Computed values

As measured, NbRu2Al (Fm-3m) has a volume of 14.43 Å³/atom (diffraction). At the DFT (LDA) level, NbRu2Al intermetallic (space group Fm-3m, No. 225) shows a volume of 14.1 Å³/atom.
According to DFT-PBEsol, HfAl3B8 (space group P6/mmm) has a volume of 8.8 Å³/atom.
At the DFT (LDA) level, cubic Laves phase LuAl2 (space group Fd-3m, No. 227) shows a density of states within about 0.2 eV of the Fermi level of 0.597 states/eV per atom.
According to DFT-PBEsol, ordered PdGe0.5Si0.5 (space group P4/mmm, No. 123) has a lowest optical phonon at the zone centre (negative if imaginary) of 55.05 cm⁻¹.